Simulation summary

| formula | space group | experiment | method | remark | result |
|---|---|---|---|---|---|
| half-Heusler ZrPtSn | - | - | HSE06 | - | calculated electronic band gap 0.08 eV |
| PdTe5Se3 | P3m1 | - | r2SCAN+rVV10 | - | width of the spectral range with hyperbolic behavior 0.00 eV; chroma in the L*a*b* color space 1; CIELAB L* 86; redness (a*) 0.00; b* (yellowness/blueness) -1; flat-surface solar absorptance 33 % |
| TlCrSe2 | P-3m1 | - | r2SCAN | the magnetic order is undecided | maximum on-site magnetic moment 2.98 Bohr magnetons; net magnetization 0.00 T; energetic preference for ferromagnetism over the lowest-lying alternative ordering -2 meV per magnetic atom |
| monoclinic NaSbS2 | C2/c | NaSbS2 (alloy, Fm-3m): smallest direct gap = 2.0 eV (film, optical absorption) | HSE06 | - | calculated Eg^dir 1.44 eV |
| MoO3·H2O | P21 | - | r2SCAN+rVV10 | - | calculated electronic band gap 2.38 eV |
| Zr6OsBi2 | P-6 | - | r2SCAN | - | calculated electronic band gap 0.00 eV |
| Ni3ZnGaGe | P-6m2 | - | r2SCAN | - | E_f -0.29 eV/atom |
| Ca2SbI | R-3m | - | a fit to the RPA's screening (on r2SCAN's bands) | - | screening parameter 1.15 Å⁻¹ |
| KLi3TiSe4 | P-43m | - | r2SCAN+rVV10 | - | E_f -1.38 eV/atom |
| SrIn2P2 | P6_3/mmc | - | r2SCAN+rVV10 | - | mh* along the heaviest direction 0.61 mₑ; separation ΔE between the top valence band and the next lower band at the hole band edge 1.09 eV; smallest splitting between the lowest and next conduction bands near the conduction band minimum 0.66 eV; closest approach in energy of the top valence band to the next lower band around the VBM 0.98 eV; average effective mass of the heavier carrier 0.19 mₑ; e–h directional contrast 5.1 |
| CsZn2Cl5 | P31m | - | r2SCAN+rVV10 | - | piezoelectric d coefficient for hydrostatic loading 10.8 pC/N; minimum principal converse piezoelectric coefficient d with the field along the polar axis -1.3 pC/N; highest piezoelectric charge constant in shear 14.7 pC/N; k²_max (thickness-shear mode) 3.9 % |
| CaZnNBr | Cmcm | - | r2SCAN | - | V/N 21.8 Å3/atom |
| K3Cd2F7 | Cmc2_1 | - | r2SCAN | - | E_f -2.74 eV/atom |
| alpha-Li7VN4 | - | Li7VN4 (fluorite superstructure, P-43n): density = 2.33 g/cm³ (X-ray diffraction) | r2SCAN | - | volumetric mass density 2.37 g/cm³; decomposition energy ΔEd (compound minus competing phases) 8 meV atom⁻¹; cohesive energy Ec 3.82 eV/atom |
| trigonal LiNbO3 | - | volume = 10.62 Å³/atom (diffraction) | r2SCAN+D4 | - | V/N 10.5 Å3/atom |
| CuPS3 | P4_2/mnm | band gap = 2.2 eV (298 K, UV-vis diffuse reflectance) | HSE06 | - | calculated electronic band gap 2.24 eV |
| Rb3Nb2V3O14 | P31m | - | r2SCAN | - | volumetric mass density 3.68 g/cm³; decomposition energy ΔEd (compound minus competing phases) 81 meV atom⁻¹; cohesive energy Ec 5.71 eV/atom |
| CsSeCN | Pnma | - | r2SCAN+rVV10 | - | magnetization M 0.00 μB/atom |
| Cd2(AsO4)F | C2/c | - | r2SCAN | - | volumetric mass density 5.59 g/cm³; decomposition energy ΔEd (compound minus competing phases) -36 meV atom⁻¹; cohesive energy Ec 3.82 eV/atom |
| β-SnS | - | SnS (Pnma): electronic permittivity = 14 (single crystal, along c, 300 K, oscillator fit to polarised far-infrared reflectivity) | HSE06, on the structure from r2SCAN+rVV10 | - | ion-clamped dielectric constant from the HSE06 hybrid functional 15.38 |
| HfTiN2 | I41/amd | - | r2SCAN | - | width of the spectral range with hyperbolic behavior 0.00 eV; chroma in the L*a*b* color space 37; CIELAB L* 87; redness (a*) 2; b* (yellowness/blueness) 37; minimum ħω_p over polarizations 6.19 eV |
| NaTiO(PO4) | Cc | - | PBEsol | - | calculated electronic band gap 3.17 eV |
| Zr5Rh3N | P6_3/mcm | - | r2SCAN | - | magnetization M 0.00 μB/atom |
| SnSbTe | P-3m1 | - | PBEsol | - | E_f -0.15 eV/atom |
| MAX-phase Hf2SnN | - | - | r2SCAN | - | resistivity ρ at 300 K 18.0 uOhm cm |
| LaCuOTe | P4/nmm | - | r2SCAN | - | E_f -2.08 eV/atom |
| Sc6Nb2C5 | R-3m | - | LDA | - | E_f -0.64 eV/atom |
| LaGaN2 | I-42d | - | r2SCAN, of the electrons alone, at long wavelengths | - | birefringence Δn 0.269; refractive index 2.735 |
| RbPt4Si4 | I4/m | - | r2SCAN+rVV10 | - | volumetric mass density 9.92 g/cm³; cohesive energy Ec 5.65 eV/atom; DOS at EF 0.116 per eV per atom |
| Ba2BiVO6 | Cmc2_1 | - | r2SCAN | - | V/N 18.9 Å3/atom |
| Na3GaAl2F12 | C2 | - | r2SCAN | - | magnetization M 0.00 μB/atom |
| UO2(SO4) | I-43d | - | r2SCAN | without LO-TO splitting | highest optical phonon frequency at Γ 1157 cm⁻¹ |